| formula | space group | system | functional | remark | result | expt. |
|---|---|---|---|---|---|---|
| triclinic Ca(HSO4)2·2H2O | P-1 | - | r2SCAN+rVV10 | - | density 2.12 g cm⁻³; energy above the convex hull of competing phases 30 meV per atom; cohesive energy E_c 4.23 eV per atom | - |
| Os8Al9 | I4/mmm | - | DFT-r2SCAN | - | density 12.75 g cm⁻³; energy above the convex hull of competing phases 34 meV per atom; cohesive energy E_c 6.19 eV per atom; total DOS at the Fermi energy 0.59 per eV per atom | - |
| rhombohedral Ni10Si3O16 | R-3m | - | r2SCAN+U | - | shear modulus G 107 GPa; E-modulus 275 GPa | - |
| PbSb2O6 | P-31m | - | DFT-r2SCAN | - | density 6.85 g cm⁻³; energy above the convex hull of competing phases -82 meV per atom; cohesive energy E_c 4.32 eV per atom | - |
| cubic MgMnZn2 | Fm-3m | - | DFT-r2SCAN | - | E_form -0.09 eV per atom | - |
| orthorhombic Nd2O3 | Pmmn | - | DFT-r2SCAN | - | cell volume per atom 15.6 Å³/atom | Nd2O3 (P321): volume = 15.35 Å³/atom (diffraction) |
| CoCl2 | I-42d | - | r2SCAN+rVV10 | - | cell volume per atom 23.6 Å³/atom | CoCl2 (R-3m): volume = 21.09 Å³/atom (diffraction) |
| Tm4Ni2InGe4 | C2/m | - | DFT-PBE | - | E_form -0.77 eV per atom | - |
| monoclinic RbCr(C2O4)2·2H2O | C2/m | - | r2SCAN+U | the magnetic order is undecided | net magnetic moment μ 0.15 μB/atom | - |
| triclinic BiP6F3 | P-1 | - | r2SCAN+rVV10 | - | density 4.25 g cm⁻³; energy above the convex hull of competing phases 56 meV per atom; cohesive energy E_c 3.66 eV per atom | - |
| monoclinic K2Os3O8 | C2/m | - | r2SCAN+rVV10 | - | cell volume per atom 14.2 Å³/atom | - |
| tetragonal RhGe2 | I4/mcm | without spin polarization | DFT-r2SCAN | - | E_form -0.25 eV per atom | - |